DFT results

CuZn4AlS6 (C222) was studied in hybrid DFT (HSE06), where its net magnetization equals 0.00 Bohr magnetons per atom.
Within r²SCAN+rVV10, PdAl2Br8 (C2/m) is found to have a mass per unit volume of 3.88 g/cm^3, an energy above the convex hull of competing phases of 14 meV atom⁻¹ and a cohesive energy of 3.16 eV atom⁻¹.
Within r²SCAN+rVV10, Ta10B10Sb (Cmmm) is found to have a mass per unit volume of 13.68 g/cm^3, an energy above the convex hull of competing phases of 120 meV atom⁻¹, a cohesive energy of 7.84 eV atom⁻¹ and a density of states at the Fermi energy of 0.28 per eV per atom.
Within r²SCAN+rVV10, ordered In0.5Al0.5Sb0.125As0.875 (P2) is found to have a bulk modulus K of 66 GPa.
GeTe2 (P-3m1) was studied in r²SCAN+rVV10, where its bulk modulus K equals 59 GPa.
Within DFT (r2SCAN), monoclinic InGaO3 (C2/m) is found to have a mass per unit volume of 6.26 g/cm^3, an energy above the convex hull of competing phases of -1 meV atom⁻¹ and a cohesive energy of 4.72 eV atom⁻¹.
montroydite (HgO) was studied in r²SCAN+rVV10, where its volume equals 16.0 Å^3/atom. Experiment gives it a volume of 16.07 Å³/atom (diffraction).
Within DFT (PBEsol), the (10-10) surface plane of Re3B4 (P6_3/mmc) is found to have a surface energy γ of 3.65 J/m².
ordered SnTe0.5Se1.5 (R-3m) was studied in r²SCAN+rVV10, where its net magnetization equals 0.00 Bohr magnetons per atom.
Within DFT (r2SCAN), CaHf7S12 (Cmcm) is found to have a shear modulus of 38 GPa and a Young modulus of 96 GPa.
The (101) surface plane of AcCuSb2 (I4/mmm) was studied in DFT (PBEsol), where its surface energy γ equals 0.82 J/m².
Within r²SCAN+rVV10, CdZn3Se4 (I-42m) is found to have a formation energy per atom of -0.80 eV atom⁻¹.